Yb3Cu6Sn5 (Immm): theory against experiment

Volume. Calculations give 19.34 Å³/atom with r2SCAN meta-GGA. Experiment gives 19.66 Å³/atom (diffraction).